Within PET-MAD-S 1.6 (machine-learned potential), Au4AgSb in C2/m (remark: doubtful: it relaxed to a cell whose proportions differ from the given one's by over 8%; without LO-TO splitting) is found to have a highest zone-center phonon of 128 cm⁻¹.

Within GFN1-xTB (tight binding), orthorhombic In3BP4 in Amm2 (remark: without LO-TO splitting) is found to have a highest zone-center phonon of 528 cm⁻¹.

Within r²SCAN, hexagonal AuMn3V2 in P6_3/mmc (remark: without LO-TO splitting) is found to have a highest zone-center phonon of 378 cm⁻¹.

monoclinic Hg2PdK2Cl8 in C2/m was studied in SevenNet-l3i5 (machine-learned potential) (remark: without LO-TO splitting), where its highest zone-center phonon equals 336 cm⁻¹.

Within PET-MAD-S 1.6 (machine-learned potential), BaAgAlH6 in F-43m (remark: without LO-TO splitting) is found to have a highest zone-center phonon of 1469 cm⁻¹.

Within SevenNet-0 (machine-learned potential), orthorhombic In5As2Sb3 in Immm (remark: without LO-TO splitting) is found to have a highest zone-center phonon of 115 cm⁻¹.

orthorhombic PbSn3Zn6Sr3Ge2 in Fmm2 was studied in PET-OMat-S (machine-learned potential) (remark: without LO-TO splitting), where its highest zone-center phonon equals 195 cm⁻¹.

cubic SnFeRuZr in F-43m was studied in optPBE-vdW (remark: without LO-TO splitting), where its highest zone-center phonon equals 214 cm⁻¹.

orthorhombic Au3Ti2 in Cmcm was studied in EAM (force field) (remark: without LO-TO splitting), where its highest zone-center phonon equals 215 cm⁻¹.

triclinic TiCdCu2SeS3 in P1 was studied in SevenNet-l3i5 (machine-learned potential) (remark: without LO-TO splitting), where its highest zone-center phonon equals 381 cm⁻¹.

tetragonal carbon bisulfide in P4_2/mnm (at 4.5 GPa) was studied in LDA (remark: without LO-TO splitting), where its highest zone-center phonon equals 1526 cm⁻¹. Experimentally, CS2 (Cmce) at ambient pressure has a highest zone-centre phonon of 1530 cm⁻¹ (ATR infrared).

Within GGA-PBEsol, SnSiO4 in F-43m (remark: without LO-TO splitting) is found to have a highest zone-center phonon of 1080 cm⁻¹.

tetragonal Pt5Mo in P4/mmm was studied in r²SCAN (remark: without LO-TO splitting), where its highest zone-center phonon equals 227 cm⁻¹.

Within PET-OMAD-S+D3(BJ) (machine-learned potential), monoclinic C2H8IN in C2/m (at 4.5 GPa) (remark: doubtful: it relaxed to a cell whose proportions differ from the given one's by over 8%; without LO-TO splitting) is found to have a highest zone-center phonon of 3058 cm⁻¹.

Within PET-MAD-S 1.6 (machine-learned potential), TiPt2Al in P4/mmm (-1% biaxial strain in the (001) plane) (remark: without LO-TO splitting) is found to have a highest zone-center phonon of 339 cm⁻¹.

rhombohedral Pd3RuGeSi3 in R3 was studied in MACE-MPA-0 (machine-learned potential) (remark: without LO-TO splitting), where its highest zone-center phonon equals 279 cm⁻¹.

trigonal HgSnS2 in P-3m1 was studied in PET-OMat-S (machine-learned potential) (remark: doubtful: it relaxed to a cell whose proportions differ from the given one's by over 8%; without LO-TO splitting), where its highest zone-center phonon equals 340 cm⁻¹.

monoclinic PdMoS4 in P2_1/c was studied in GGA-PBEsol (remark: without LO-TO splitting), where its highest zone-center phonon equals 417 cm⁻¹.

trigonal In4SnSe7 in P-3m1 was studied in rev-vdW-DF2 (remark: without LO-TO splitting), where its highest zone-center phonon equals 189 cm⁻¹.

Within GGA-PBEsol, Na2NbVS4 in P-6m2 (remark: without LO-TO splitting) is found to have a highest zone-center phonon of 444 cm⁻¹.

Within PET-OMat-S (machine-learned potential), InLiS in R-3m (remark: without LO-TO splitting) is found to have a highest zone-center phonon of 698 cm⁻¹.

rock-salt thallium monochloride (+1% biaxial strain in the (110) plane) was studied in GAM (remark: without LO-TO splitting), where its highest zone-center phonon equals 64 cm⁻¹. Experimentally, unstrained TlCl (CsCl type, Pm-3m) has a zone-centre TO phonon of 63.7 cm⁻¹.

Within PET-OMat-S (machine-learned potential), Sn2Hg2Se3Te in R3m (remark: without LO-TO splitting) is found to have a highest zone-center phonon of 163 cm⁻¹.

trigonal InPd6Gd2 in P-3m1 was studied in HSE (remark: without LO-TO splitting), where its highest zone-center phonon equals 252 cm⁻¹.

Within GGA-PBEsol, tetragonal Pd2FeMn in I4/mmm (remark: not the ground state; doubtful: it relaxed to a cell whose proportions differ from the given one's by over 8%; without LO-TO splitting) is found to have a highest zone-center phonon of 245 cm⁻¹.

NiZrO3 in R-3 was studied in rigid-ion Morse (force field) (remark: without LO-TO splitting), where its highest zone-center phonon equals 789 cm⁻¹.

La4ZnAg5 in Amm2 was studied in GGA-PBEsol (remark: without LO-TO splitting), where its highest zone-center phonon equals 171 cm⁻¹.

rhombohedral AlTi3Te6 in R-3 was studied in GGA-PBEsol (remark: without LO-TO splitting), where its highest zone-center phonon equals 272 cm⁻¹.

tetragonal HfBa2O4 in I4/mmm (-0.5% biaxial strain in the (110) plane) was studied in GGA-PBEsol (remark: without LO-TO splitting), where its highest zone-center phonon equals 553 cm⁻¹.

orthorhombic Cd4Pd4La3 in Immm was studied in SevenNet-0 (machine-learned potential) (remark: without LO-TO splitting), where its highest zone-center phonon equals 146 cm⁻¹.

In4P2BiSb in Pmm2 was studied in PET-OMat-S (machine-learned potential) (remark: without LO-TO splitting), where its highest zone-center phonon equals 274 cm⁻¹.

tetragonal Cu2BaO2 in I4_1/amd was studied in GGA-PBEsol (remark: without LO-TO splitting), where its highest zone-center phonon equals 609 cm⁻¹.